- RhMnNi2Se8 (space group C2/m): sX-LDA (remark: not the ground state) net spin moment 0.23 μ_B/atom
- CsMnVF6 (space group P312): BEEF-vdW net spin moment 0.78 μ_B/atom
- Mn4Co8SnPb3 (space group Pm-3m), -1.6% uniaxial strain along [001]: r2SCAN meta-GGA net spin moment 1.33 μ_B/atom
- iron (space group Fm-3m): DFT (PBEsol) (remark: doubtful) net spin moment 0.49 μ_B/atom; vs experimental value: Fe (bcc, Im-3m): saturation moment per atom = 2.2 μB
- RhCo3Ni2Cu6 (space group I4/mmm): DFT (PBEsol) net spin moment 0.56 μ_B/atom
- TaCo2 (space group Fd-3m): optB88-vdW net spin moment 0.08 μ_B/atom
- CeCoNiBi2 (space group P4/nmm): DFT (PBEsol) net spin moment 0.06 μ_B/atom
- TiMoCo3Pt3 (space group P-4m2): vdW-DF2 net spin moment 0.36 μ_B/atom
- Co2Au2InSb (space group P-6m2): DFT-LDA net spin moment 0.12 μ_B/atom
- uranium nitride chloride (space group P4/nmm), +2% uniaxial strain along [001]: LDA+U net spin moment 0.67 μ_B/atom
- Zr3CrIn2C2 (space group P3m1): WC net spin moment 0.22 μ_B/atom
- Hf2VS2Se4 (space group P3m1): rev-vdW-DF2 net spin moment 0.12 μ_B/atom
- SrNiMnGe2 (space group I-4m2), -1.5% biaxial strain in the (110) plane: DFT-LDA net spin moment 0.41 μ_B/atom
- SrMnZnAs (space group P4/nmm): r2SCAN meta-GGA net spin moment 0.55 μ_B/atom
- CrCoCuSn (space group P4/nmm): MS1 net spin moment 1.08 μ_B/atom
- Pu2Rh2In (space group P4/mbm): DFT-LDA net spin moment 1.90 μ_B/atom
- FeZnPb2O6 (space group R3), +3% uniaxial strain along [0001]: SOGGA net spin moment 0.21 μ_B/atom
- V2CrIr9 (space group P4/mmm): TASK net spin moment 0.18 μ_B/atom
- Ta2Mn3Al (space group P4/mmm): r2SCAN meta-GGA net spin moment 0.92 μ_B/atom
- chromium sulfide chloride (space group P3m1): HLE17 net spin moment 1.00 μ_B/atom
- Nb4Mo3Co2 (space group P-3m1): r2SCAN+rVV10 net spin moment 0.37 μ_B/atom
- AgCo4Ni3 (space group P3m1), -0.75% biaxial strain in the (0001) plane: HSE06 hybrid DFT (remark: doubtful: the run may have ended in a false, metastable or unconverged electronic or spin state) net spin moment 1.31 μ_B/atom
- TiFe6Ge4Si2 (space group P6/mmm): HSE06 hybrid DFT net spin moment 0.02 μ_B/atom
- RaMnSO6 (space group P312), at 6 GPa: r2SCAN meta-GGA net spin moment 0.33 μ_B/atom
- RuCuAl (space group Imma), +0.5% uniaxial strain along [001]: DFT (PBEsol) net spin moment 0.16 μ_B/atom
- Co5Cu (space group P-6m2): GAM net spin moment 1.42 μ_B/atom
- Mo15Co (space group Pm-3m), -0.75% uniaxial strain along [111]: DFT (PBEsol) net spin moment 0.09 μ_B/atom
- Sr3RuO6 (space group C2/m), -1% uniaxial strain along [100]: r2SCAN meta-GGA net spin moment 0.20 μ_B/atom
- manganese distannide (space group I4/mcm), +0.8% uniaxial strain along [001]: v2-sregTM net spin moment 0.72 μ_B/atom
- FeRhAl2 (space group P4/mmm), on the lattice of FeCoAl2: PBEsol+SOC net spin moment 0.08 μ_B/atom
- MoMn3 (space group Cmcm): DFT-LDA net spin moment 0.70 μ_B/atom
- TiMn2Fe5 (space group I4/mmm), -1.5% biaxial strain in the (001) plane: DFT (PBEsol) (remark: doubtful: it relaxed to a cell whose proportions differ from the given one's by over 8%) net spin moment 0.57 μ_B/atom